We ran rev-vdW-DF2 on ScB3N4 (space group P-6m2) and found that its formation energy is 0.11 eV per atom.
Measurements on Ag2Y (I4/mmm) find a formation enthalpy of -79.8 kJ/mol (high-temperature direct synthesis calorimetry). When Ag₂Y (space group P6/mmm) is calculated with DFT (PBEsol), the formation energy is -0.28 eV per atom.
When WSiC₂ (space group R3m) is calculated with PW91, the formation energy is 0.26 eV per atom.
We ran r²SCAN+rVV10 on Pb₂SnCGe₂ (space group P3m1) (remark: doubtful: it includes the strain energy of another functional's geometry) and found that its formation energy is 0.77 eV per atom.
We ran DFT (PBE) on SnCoAu₂ (space group P6̄m2) (remark: not the ground state) and found that its formation energy is 0.27 eV per atom.
We ran MACE-MPA-0 (machine-learned potential) on GaIn₂AlO₆ (space group R3) and found that its formation energy is -2.09 eV per atom.
When ZrCu (space group Pm3̄m) is calculated with DFT (PBEsol), the formation energy is -0.12 eV per atom.
We ran DFT (PBE) on NbPb₂AlO₆ (space group Pmm2) and found that its formation energy is -2.12 eV per atom.
When NbV₂TiO₈ (space group Immm) is calculated with optB88-vdW, the formation energy is -2.93 eV per atom.
We ran DFT (PBEsol) on TaMoC2 (space group C2/m) and found that its formation energy is -0.31 eV per atom.
As measured, KNbO3 (orthorhombic perovskite, Amm2) has a formation enthalpy of -1336 kJ/mol (powder, 298 K, oxide melt solution calorimetry with thermochemical cycle). We ran DFT (PBEsol) on rhombohedral potassium niobate (space group R3m) and found that its formation energy is -2.65 eV per atom.
We ran SevenNet-l3i5 (machine-learned potential) on SnGe (space group P63/mmc) and found that its formation energy is 0.20 eV per atom.